Computed values

Li4S3OH4 in Pm / DFT-HSE06 / crystal density 1.480 g/cc / ⟨dNN⟩ 1.505 Å / unit-cell edge length a 5.283 Å / cell parameter along the b axis 5.783 Å / c 5.297 Å / angle β between the conventional lattice vectors a and c 93.52 deg
tetragonal Al2EuGaSi in I4mm, #107 / r²SCAN+SOC / average DOS within approximately ±0.2 eV of the Fermi level 0.575 states/eV per atom / maximum local spin moment 6.466 μ_B / largest single-atom μ_orb (magnitude) 0.242 μ_B
ilmenite-type zinc tin trioxide / DFT-PBEsol / lowest q = 0 optical phonon frequency ν_opt (minus sign if imaginary) 113.1 cm⁻¹
tetragonal Pt2ZnZr in P4/mmm, #123 / HSE12s / computed band gap Eg 0.00 eV
orthorhombic PdSi2 in Pnnm, #58 / DFT (LDA) (remark: doubtful: it includes the strain energy of another functional's geometry) / E_form -0.31 eV per atom
hexagonal Ge2Mg3PtSi3 in P-62m, #189 / PET-OMAD-S (machine-learned potential) / modulus of rigidity (Hill average) 16.35 GPa / Hill-averaged Young's modulus 45.95 GPa / elastic stiffness c11 98.30 GPa / elastic stiffness c12 79.40 GPa / elastic stiffness c13 55.68 GPa / elastic stiffness c33 152.6 GPa
BC8 elemental silicon, -1.2% uniaxial strain parallel to [111] / vdW-DF3-opt1 / atomic volume 18.2 A^3/atom [experiment: unstrained Si (Ia-3): volume = 18.26 Å³/atom (diffraction)]
orthorhombic barium trisulfide in Aea2, #41, +2.4% uniaxial strain parallel to [010] / DFT (LDA) / computed minimum direct band gap 0.840 eV [experiment: BaS3 (P-421m): optical gap = 2.6 eV (give or take 0.1, at room temperature, from a Tauc plot of transmittance, on a polycrystalline film)]
monoclinic Co2Gd2Ge3Si3 in C2, #5 / v2-sregTM / magnetic moment 1.38 μB per atom
Cs3PS3 in R3m / DFT-r2SCAN / conduction-band effective mass 0.69 m₀
Hf2ZrIr6Pt3 in C2/m / DFT-PBEsol (remark: without LO-TO splitting) / maximum zone-center phonon frequency (no LO-TO splitting) 218 cm⁻¹
tetragonal Ag2CuW in P4/mmm, #123 / DFT (LDA) (remark: doubtful) / mean Fermi speed 4.604 10⁵ m/s